cristobalite-type BPO4 (I-4), +0.8% biaxial strain in the (001) plane
functional: MACE-MPA-0+D3(BJ) (machine-learned potential)
volume: 10.7 Å³ per atom
experimental value: unstrained BPO4 (I-4): volume = 10.38 Å³/atom (diffraction)

VPtSSe3 (P3m1)
functional: PBE+D3(BJ)
volume: 19.3 Å³ per atom

WNbS2Se2 (P3m1, no. 156), +3% (0001) biaxial strain
functional: PBE+D3(BJ)
density of states N(E) averaged over approximately EF ± 0.2 eV: 0.498 states/eV per atom
strain energy: 23.60 meV per atom
mean in-plane stress σ∥ (positive = tensile): 6.423 GPa

ordered W0.5Mo0.5N (Pmm2, no. 25)
functional: DFT-PBEsol
maximum first-shell bond length around tungsten: 2.174 Å

Au2PdAg (F-43m), on the lattice of Au2NiAg
functional: DFT-PBEsol
density of states N(E) averaged over approximately EF ± 0.2 eV: 0.280 states/eV per atom
avg. Fermi velocity vF: 9.894 10⁵ m/s

NiFe (C2/m, no. 12), uniaxial [010] strain of +3%
functional: PET-OMat-S (machine-learned potential)
strain energy: 6.264 meV per atom
uniaxial stress σ (positive in tension): 5.555 GPa

Sc5InN6 (Cmmm), +2% biaxial strain in the (100) plane, other dimensions held
functional: DFT-r2SCAN
mean in-plane stress σ∥ (positive = tensile): 8.796 GPa

GaAl2P3 (Cm), +4.5% uniaxial strain along [001]
functional: DFT-PBE
calculated electronic band gap: 1.44 eV

Pb2HfTiO6 (Fm-3m)
functional: PET-MAD-S 1.6+D3(BJ) (machine-learned potential)
volume: 13.0 Å³ per atom

gallium monoselenide (GaSe), freestanding sheet
functional: DFT-HSE06
electron affinity: 3.30 eV

TlInV2O8 (P-1, no. 2)
functional: DFT-r2SCAN
highest spin moment of any atom: 0.000 μB

PdTaNbSe6, freestanding sheet
functional: rVV10
density of states N(E) averaged over approximately EF ± 0.2 eV: 0.188 states/eV per atom

RuNi (P4/mmm, no. 123)
functional: r²SCAN+rVV10
calculated electronic band gap: 0.00 eV

dimanganese phosphide (Mn2P) (P-62m, no. 189), treated as non-magnetic
functional: WC
remark: doubtful: it includes the strain energy of another functional's geometry
energy relative to the FM-initialized state: 81.52 meV per Mn atom

ZrHfSiO6 (P2), +1.5% uniaxial strain along [010]
functional: DFT-PBEsol
calculated electronic band gap: 4.70 eV

AlTiCN (R3m, no. 160), fixed InTiCN cell
functional: DFT-PBE
calculated smallest valence-to-conduction band gap at the same k-point: 1.367 eV